When ordered Hf$_{0.75}$Zr$_{0.25}$O$_2$ (Pm) is calculated with B3LYP, the calculated energy gap is 5.23 eV.

Measurements on TiO2 (Pbcn) find a band gap of 3.18 eV (powder, nanostructure, valence-loss EELS and UV-VIS diffuse reflectance). When TiO$_2$-II (Pbcn) is calculated with DFT-LDA, the calculated energy gap is 2.54 eV.

We ran mBEEF on Sr$_2$LaFe$_3$O$_9$ (P-3m1) and found that its calculated energy gap is 0.00 eV.

We ran DFT-LDA on Mn$_2$Hg$_2$STe$_3$ (R3m) (remark: not the ground state) and found that its calculated energy gap is 0.00 eV.

We ran GGA-PBEsol on Mn3Pt4Ni4 (Immm) (-0.75% biaxial strain in the (001) plane) (remark: not the ground state) and found that its calculated energy gap is 0.00 eV.

We ran RS-DDH on YGa$_3$Al$_2$N$_6$ (C222) and found that its calculated energy gap is 3.45 eV.

When RhAgP$_2$O$_8$ (C2/m) (biaxial ε$_∥$ = +3%, (001) plane) is calculated with MS-PBEl, the calculated energy gap is 0.00 eV.

When Mg$_2$Au$_3$Ag$_4$ (C2/m) is calculated with revTPSS, the calculated energy gap is 0.00 eV.